At the MACE-MPA-0 (machine-learned potential) level, In3AlGa4Sb8 in P3m1 shows an elastic constant C44 of 20.51 GPa, a highest zone-centre vibration of the computed cell of 290.8 cm⁻¹ and an energy of mixing from GaAlSb2 and GaInSb2 in the P3m1 structure of -1.226 meV/atom. According to PET-OMat-S (machine-learned potential), Al4ZnPd in I422 has an elastic constant C44 of 10.55 GPa, a Poisson's ratio (Hill average) of 0.406, a longitudinal speed of sound in a polycrystal of 5.026 km/s, a transverse speed of sound in a polycrystal of 2.000 km/s and an elastic Debye temperature of 266.2 K. According to PET-OMat-S (machine-learned potential), wurtzite aluminum arsenide has an elastic constant C44 of 34.45 GPa. According to PET-OMat-S (machine-learned potential), HgCd5S3Te3 in P3m1 has an elastic constant C44 of 10.82 GPa and a Poisson's ratio (Hill average) of 0.355. At the PET-OMat-S (machine-learned potential) level, SnSi4C3Ge2 in P3m1 shows an elastic constant C44 of 52.67 GPa, a Poisson's ratio (Hill average) of 0.280 and a Vickers hardness (empirical estimate) of 8.530 GPa. According to bond-order (force field), Cd5Se4Te in I-4m2 has an elastic constant C44 of 24.22 GPa. According to DFT-PBE, NiTiSi in F-43m has an elastic constant C44 of 102.2 GPa. According to rigid-ion Morse (force field), low cristobalite (silica) has an elastic constant C44 of 69.62 GPa. In experiments on SiO2 (P41212), the C44 is 67.2 GPa (single crystal, Brillouin scattering). At the PET-OMAD-S (machine-learned potential) level, GeSi4C in P3m1 shows an elastic constant C44 of 51.98 GPa, a Poisson's ratio (Hill average) of 0.261, a Vickers hardness (empirical estimate) of 8.655 GPa, a longitudinal speed of sound in a polycrystal of 7.426 km/s, a transverse speed of sound in a polycrystal of 4.222 km/s and an elastic Debye temperature of 543.9 K. At the SevenNet-0+D3(BJ) (machine-learned potential) level, HfGeZrTiO8 in I-4 shows an elastic constant C44 of 50.37 GPa, a highest zone-centre vibration of the computed cell of 739.0 cm⁻¹, an energy of mixing from Hf2ZrTiO8 and Ge2ZrTiO8 in the I-4 structure of -51.67 meV/atom, a Poisson's ratio (Hill average) of 0.381, a longitudinal speed of sound in a polycrystal of 6.483 km/s and a transverse speed of sound in a polycrystal of 2.842 km/s. According to PET-OMat-S (machine-learned potential), BiAg5 in R32 has an elastic constant C44 of 21.71 GPa and a highest zone-centre vibration of the computed cell of 131.2 cm⁻¹. According to DFT (LDA), zircon-type yttrium arsenate in I41/amd has an elastic constant C44 of 60.68 GPa, a Poisson's ratio (Hill average) of 0.330, a longitudinal speed of sound in a polycrystal of 6.732 km/s, a transverse speed of sound in a polycrystal of 3.394 km/s and an elastic Debye temperature of 484.5 K. At the PET-MAD-S 1.6 (machine-learned potential) level, AlMg in R-3m shows an elastic constant C44 of 31.61 GPa, a Poisson's ratio (Hill average) of 0.260, a longitudinal speed of sound in a polycrystal of 6.467 km/s, a transverse speed of sound in a polycrystal of 3.683 km/s and an elastic Debye temperature of 458.3 K. According to MACE-MPA-0 (machine-learned potential), SnSi2Ge3 in P3m1 has an elastic constant C44 of 27.07 GPa. According to SevenNet-l3i5 (machine-learned potential), NbSiC2 in P3m1 has an elastic constant C44 of 39.69 GPa, a Poisson's ratio (Hill average) of 0.362, a longitudinal speed of sound in a polycrystal of 7.459 km/s, a transverse speed of sound in a polycrystal of 3.471 km/s and an elastic Debye temperature of 502.9 K. According to PET-OMat-S (machine-learned potential), Sn2CGe in R3m has an elastic constant C44 of 31.21 GPa. At the SevenNet-0+D3(BJ) (machine-learned potential) level, MoSeTe in R3m shows an elastic constant C44 of 10.87 GPa and a Poisson's ratio (Hill average) of 0.340. According to GFN1-xTB (tight binding), AlGaIn4N6 in P3m1 has an elastic constant C44 of 26.56 GPa. According to rVV10, AlN (aluminum nitride) in P-6m2 has an elastic constant C44 of 24.00 GPa. At the SevenNet-0 (machine-learned potential) level, V2Nb2Ta2ZrHfC8 in R3m shows an elastic constant C44 of 132.5 GPa and a highest zone-centre vibration of the computed cell of 632.4 cm⁻¹. At the MACE-MPA-0 (machine-learned potential) level, Al3Ga2AsSb4 in R3m shows an elastic constant C44 of 22.42 GPa. At the PET-OMat-S (machine-learned potential) level, Sn2GeSi in P3m1 shows an elastic constant C44 of 20.13 GPa. At the MACE-MPA-0 (machine-learned potential) level, ZrHfGe2O8 in P422 shows an elastic constant C44 of 59.59 GPa, a highest zone-centre vibration of the computed cell of 744.7 cm⁻¹, a Poisson's ratio (Hill average) of 0.349, a longitudinal speed of sound in a polycrystal of 6.743 km/s, a transverse speed of sound in a polycrystal of 3.248 km/s and an elastic Debye temperature of 495.4 K. At the PET-OMAD-S (machine-learned potential) level, CdGeN2 (cadmium germanium nitride) in P3m1 shows an elastic constant C44 of 41.79 GPa. According to PET-MAD-S 1.6 (machine-learned potential), WC-type zirconium monotelluride has an elastic constant C44 of 85.75 GPa. According to DFT (r2SCAN), CdK4As2 in R-3m has an elastic constant C44 of 4.78 GPa, a Poisson's ratio (Hill average) of 0.290, a longitudinal speed of sound in a polycrystal of 3.209 km/s, a transverse speed of sound in a polycrystal of 1.744 km/s and an elastic Debye temperature of 171.6 K. According to PET-OMat-S (machine-learned potential), PdPtGe in P-62m has an elastic constant C44 of 52.52 GPa and a highest zone-centre vibration of the computed cell of 235.6 cm⁻¹. According to SevenNet-0 (machine-learned potential), CoCu in P63/mmc has an elastic constant C44 of 37.36 GPa. According to SevenNet-l3i5 (machine-learned potential), MnFeNi2 in I-4m2 has an elastic constant C44 of 111.0 GPa and a Poisson's ratio (Hill average) of 0.347. According to MACE-MPA-0 (machine-learned potential), ScInO3 in R3c has an elastic constant C44 of 70.90 GPa, a Poisson's ratio (Hill average) of 0.308, a longitudinal speed of sound in a polycrystal of 6.857 km/s, a transverse speed of sound in a polycrystal of 3.614 km/s and an elastic Debye temperature of 516.7 K. At the SevenNet-l3i5 (machine-learned potential) level, AlLu3O6 in R-3 shows an elastic constant C44 of 70.81 GPa, a Poisson's ratio (Hill average) of 0.302, a longitudinal speed of sound in a polycrystal of 5.551 km/s, a transverse speed of sound in a polycrystal of 2.956 km/s and an elastic Debye temperature of 423.9 K. According to PET-OMat-S+D3(BJ) (machine-learned potential), Al3Ga4PAs6 in R3m has an elastic constant C44 of 35.46 GPa, a Poisson's ratio (Hill average) of 0.260 and a Vickers hardness (empirical estimate) of 6.120 GPa.